Calculated properties

trigonal C1 Cr1 N1 Nb1 in P3m1, No. 156 | DFT-r2SCAN | electronic density of states near the Fermi level (within about 0.2 eV) 0.184 states/eV per atom | average v$_F$ 2.718 10⁵ m/s
cubic Ru3 Ta1 in Pm$\bar{3}$m, No. 221 | DFT-PBEsol | electronic density of states near the Fermi level (within about 0.2 eV) 1.095 states/eV per atom | average v$_F$ 4.892 10⁵ m/s | polycrystalline shear modulus in the Voigt-Reuss-Hill approximation 143.1 GPa | Hill-averaged Young's modulus 371.7 GPa | single-crystal elastic constant C11 432.9 GPa | single-crystal elastic constant C12 244.1 GPa
Sr2Hg4CdAl in R-3m, on the lattice of Sr2Hg4CdIn | DFT-PBE | electronic density of states near the Fermi level (within about 0.2 eV) 0.468 states/eV per atom
Pd2GeSi in P21, +2.4% biaxial strain in the (001) plane | DFT (LDA) | electronic density of states near the Fermi level (within about 0.2 eV) 0.334 states/eV per atom
face-centered cubic elemental lead | LDA+SOC | electronic density of states near the Fermi level (within about 0.2 eV) 0.514 states/eV per atom | average v$_F$ 13.32 10⁵ m/s
L10 iron palladium, under 7.5 GPa | DFT-PBE | electronic density of states near the Fermi level (within about 0.2 eV) 0.643 states/eV per atom | average v$_F$ 4.698 10⁵ m/s | spin polarisation in the vicinity of the Fermi level -58.02 % | max. atomic spin moment m$_s$ 2.973 Bohr magnetons [lab value: FePd (P4/mmm) at ambient pressure: ordered moment 3.01 μB (for Fe, extrapolated from room temperature to 0 K, by neutron diffraction)]
B2 RuAl in Pm-3m, at 2.5 GPa | DFT-PBE | electronic density of states near the Fermi level (within about 0.2 eV) 0.792 states/eV per atom | average v$_F$ 5.562 10⁵ m/s | Drude ħω_p (rms average over x, y and z) 7.761 eV | (ρλ)_avg over directions 5.582 10⁻¹⁶ Ω m²
orthorhombic Cd2 Co3 N2 Ni3 in Pmmm, No. 47, ε_[100] = +1.5%, uniaxial | DFT-PBEsol | electronic density of states near the Fermi level (within about 0.2 eV) 0.844 states/eV per atom | spin polarisation in the vicinity of the Fermi level -39.46 % | max. atomic spin moment m$_s$ 0.947 Bohr magnetons | strain-induced change in total energy 2.151 meV per atom | uniaxial stress (tension positive) 4.066 GPa
1T-niobium(IV) sulfide | r2SCAN+rVV10 | electronic density of states near the Fermi level (within about 0.2 eV) 0.615 states/eV per atom | average v$_F$ 4.382 10⁵ m/s
orthorhombic N2 Ta1 W1 in Imm2, No. 44, +6.75% [100]/[001] shear strain | DFT-PBE | electronic density of states near the Fermi level (within about 0.2 eV) 0.358 states/eV per atom | average v$_F$ 5.268 10⁵ m/s | strain-induced change in total energy 34.00 meV per atom | shearing stress (τ) 15.07 GPa
cubic Laves phase lanthanum dialuminide in Fd$\bar{3}$m, No. 227 | DFT-r2SCAN | electronic density of states near the Fermi level (within about 0.2 eV) 0.582 states/eV per atom | polycrystalline shear modulus in the Voigt-Reuss-Hill approximation 49.41 GPa | Hill-averaged Young's modulus 120.1 GPa | single-crystal elastic constant C11 147.5 GPa | single-crystal elastic constant C12 31.89 GPa | single-crystal elastic constant C44 44.49 GPa [lab value: C11 144 GPa]
hexagonal Cu2 Y3 in P6$_3$/m, No. 176, +3% biaxial strain parallel to (11$\bar{2}$0) | DFT-PBEsol | electronic density of states near the Fermi level (within about 0.2 eV) 1.115 states/eV per atom | strain-induced change in total energy 7.546 meV per atom | average in-plane normal stress (+ tensile, − compressive) 1.899 GPa
monoclinic Cl2 P2 Pt1 Zr1 in P2/m, No. 10 | DFT-PBE (remark: doubtful) | electronic density of states near the Fermi level (within about 0.2 eV) 0.295 states/eV per atom
rhombohedral Cd1 Ni1 Te2 in R$\bar{3}$m, No. 166 | DFT-PBE | electronic density of states near the Fermi level (within about 0.2 eV) 0.538 states/eV per atom | average v$_F$ 6.129 10⁵ m/s
tetragonal Cu1 O4 Sn3 in P4mm, No. 99 | DFT (LDA) | electronic density of states near the Fermi level (within about 0.2 eV) 0.218 states/eV per atom
tetragonal Pd1 Rh1 in P4/mmm, No. 123 | AM05 | electronic density of states near the Fermi level (within about 0.2 eV) 1.757 states/eV per atom | average v$_F$ 3.567 10⁵ m/s